DFT results

Q: What does r²SCAN give for ZnNi7Mn4 (No. 99)?
A: The energy of formation is -0.24 eV/atom.

Task: estimate the r²SCAN result for Ga2MgGeN4 (No. 121).
Answer: energy of formation -0.67 eV/atom

Q: What does r²SCAN give for La2YRhO6 (P21/c)?
A: The energy of formation is -3.05 eV/atom.

Q: What does r²SCAN give for VZrGe2 (No. 58)?
A: The energy of formation is -0.62 eV/atom.

Q: What does r²SCAN give for Ti3ON3 (No. 217)?
A: The energy of formation is -2.08 eV/atom.

Q: What does r²SCAN give for Be5BO5N (No. 156)?
A: The energy of formation is -2.65 eV/atom.

Task: estimate the r2SCAN+rVV10 result for InTbSb2 (No. 156).
Answer: energy of formation -0.77 eV/atom

Q: What does r2SCAN+rVV10 give for Ti3S4F (No. 194)?
A: The energy of formation is -1.75 eV/atom.

Task: estimate the r²SCAN result for TbTe (No. 129).
Answer: energy of formation -1.56 eV/atom
In experiments on TbTe (Fm-3m), the formation enthalpy is -340 kJ/mol (powder, 298 K, EMF of concentration cells).

Q: What does r²SCAN give for ZrTiGe2N5 (P21/m)?
A: The energy of formation is -0.92 eV/atom.

Q: What does r²SCAN give for BeCd2O3 (No. 113)?
A: The energy of formation is -1.79 eV/atom.

Task: estimate the r²SCAN result for Co3FeY2Lu2C4 (No. 115).
Answer: energy of formation -0.36 eV/atom

Q: What does rev-vdW-DF2 give for RbSn2P2 (R-3m)?
A: The energy of formation is -0.28 eV/atom.

Task: estimate the r2SCAN+rVV10 result for TaAuSbS5 (No. 6).
Answer: energy of formation -0.44 eV/atom

Task: estimate the r²SCAN result for ZrY3H8 (No. 221).
Answer: energy of formation -0.76 eV/atom

Task: estimate the r²SCAN result for AlGaB2O6 (No. 15).
Answer: energy of formation -2.60 eV/atom

Task: estimate the r2SCAN+rVV10 result for Ti2Se5 (No. 63).
Answer: energy of formation -1.04 eV/atom

Task: estimate the r²SCAN result for Sn4Pd15Y (No. 123).
Answer: energy of formation -0.57 eV/atom

Q: What does r2SCAN+rVV10 give for CdNa4O3 (No. 44)?
A: The energy of formation is -1.36 eV/atom.

Task: estimate the r²SCAN result for Nb15Al3Sn2 (P42/m).
Answer: energy of formation -0.23 eV/atom

Task: estimate the r²SCAN result for V2Ti5N8 (No. 139).
Answer: energy of formation -1.64 eV/atom

Task: estimate the HSEsol result for In4CdI6 (No. 128).
Answer: energy of formation -0.54 eV/atom

Task: estimate the r²SCAN result for BaTeO6S (No. 4).
Answer: energy of formation -1.95 eV/atom

Task: estimate the r²SCAN result for Co9MnZrTm5Si2 (No. 156).
Answer: energy of formation -0.34 eV/atom